Calculated properties

r2SCAN+rVV10 run on TiSn2Pt2Se10 in No. 156 finished: formation energy = -0.60 eV/atom
LDA run on BiTe in No. 225 finished: formation energy = -0.07 eV/atom [measured: BiTe (P-3m1): formation enthalpy -34 kJ/mol (298 K, EMF of concentration cells)]
SevenNet-0 (machine-learned potential) run on NaAgF2 in No. 51 finished: formation energy = -1.79 eV/atom
SCAN+rVV10 run on Cd3P2O8 in No. 2 (remark: doubtful: it includes the strain energy of another functional's geometry) finished: formation energy = -2.10 eV/atom
r²SCAN run on GeSb2Se4 in No. 119 finished: formation energy = -0.14 eV/atom
r2SCAN+rVV10 run on Bi2Te3 in No. 167 (remark: doubtful: it includes the strain energy of another functional's geometry) finished: formation energy = -0.15 eV/atom [measured: Bi2Te3 (R-3m): formation enthalpy -77.4 kJ/mol (298 K)]
MACE-MPA-0+D3(BJ) (machine-learned potential) run on Sb2As2Se3Te3 in No. 160 finished: formation energy = -0.14 eV/atom
SevenNet-l3i5 (machine-learned potential) run on Y2Pt4PbGa in No. 162 finished: formation energy = -0.93 eV/atom
r²SCAN run on TaMoCo3Al3 in Pmm2 finished: formation energy = -0.18 eV/atom
r²SCAN run on Ga2Al4P3As3 in No. 6 finished: formation energy = -0.61 eV/atom
PET-OMat-S (machine-learned potential) run on Li2PdIn in No. 216 finished: formation energy = -0.50 eV/atom
PET-MAD-S 1.6 (machine-learned potential) run on La2GaTe in No. 166 finished: formation energy = -1.16 eV/atom